Within r²SCAN, Tm2InTe (R-3m) (remark: 4f moments left out) is found to have a net magnetic moment μ of 0.00 Bohr magnetons per atom.
The (221) surface of LaNiB3O7 (Cmme) was studied in r²SCAN+U+rVV10, where its ionization energy equals 6.21 eV.
Rb3PSe4 (I-43m) was studied in rev-vdW-DF2, where its formation energy from the elements equals -0.84 eV/atom.
CaZrP2 (R-3m) was studied in RPA on RPBE's orbitals, for r²SCAN's lowest face, where its E_surf (RPA) equals 0.84 J m-2.
Within r²SCAN+rVV10, MgTiRh (P4/nmm) is found to have a bulk modulus of 103 GPa.
Within HSE, Ga2Al4O9 (C2/m) is found to have a volume per atom of 9.7 Å³/atom.
The (3 0 1) surface of Sc2AgSi2 (P4/mbm) was studied in r²SCAN, where its surface energy σ equals 1.44 J m-2.
Within r²SCAN, Hf3CoAl2C (Fd-3m) is found to have a shear modulus μ of 119 GPa and an elastic modulus (E) of 289 GPa.
The point defect V(Fe)× in Fe3GaGe2 (P6/mmm) was studied in r²SCAN, where its change in total supercell magnetisation on introducing a vacancy equals 2.17 Bohr magnetons.
Within r²SCAN, the (3 0 -1) surface of ZrTa3N6 (P2_1/m) is found to have a surface energy σ of 1.13 J m-2.
Cr4Al (I4/m) was studied in r²SCAN, where its calculated bandgap energy equals 0.24 eV.
When UB4 (P4/mbm) is measured, the shear modulus is 191.6 GPa (polycrystal, resonant ultrasound) and the Young's modulus is 441.3 GPa (293 K). Within r²SCAN, uranium tetraboride (P4/mbm) is found to have a shear modulus μ of 189 GPa and an elastic modulus (E) of 423 GPa.
Within r²SCAN, LiCaGaF6 (P-31c) is found to have an optical dielectric constant calculated with r2SCAN of 2.09.
Within r²SCAN, the (102) surface of Dy5Zn3 (I4/mcm) is found to have a surface energy σ of 1.14 J m-2.
Within HSEsol, CdIn2Br4 (Pbam) is found to have a net magnetic moment μ of 0.00 Bohr magnetons per atom.
Within r²SCAN+rVV10, P4N3Cl11 (R3) is found to have a net magnetic moment μ of 0.00 Bohr magnetons per atom.